First-principles data

* zinc-blende ZnS (space group F-43m), +1% uniaxial strain along [001]: PBEsol (remark: without LO-TO splitting) highest-frequency Γ mode without LO–TO splitting 280 cm-1; vs lab value: unstrained ZnS (F-43m): highest zone-centre phonon 277 cm⁻¹ (Raman scattering at room temperature)
* CuMo₂Ti₃ (space group #123): r2SCAN cell volume per atom 15.3 Å³ per atom
* SiP (space group C2/m): rVV10 cell volume per atom 20.9 Å³ per atom; vs lab value: SiP (Cmc21): volume 20.64 Å³/atom (293 K, diffraction)
* ReMoTiS₆ (space group #8), pressurized to 4.5 GPa: HSE06+D3(BJ) cell volume per atom 15.7 Å³ per atom
* Mo2RhCu (space group Pmmm), on the lattice of Mo2RhPt: r2SCAN mean density of states in a window of roughly ±0.2 eV centred on EF 0.657 states/eV per atom, average Fermi velocity 4.591 10⁵ m/s, directionally averaged bare plasma frequency 6.038 eV, orientationally averaged ρλ figure of merit 8.154 10⁻¹⁶ Ω m²
* CuAlCOCl4 (space group P-1), +1% uniaxial strain along [100]: LDA theoretical lowest direct band-gap energy E_dir 3.645 eV
* In₂NaBr₃ (space group #71): EV93 theoretical lowest direct band-gap energy E_dir 2.193 eV
* Y₄Te₃SeF₄ (space group #8): PBEsol (remark: doubtful) effective mass of electrons 0.42 mₑ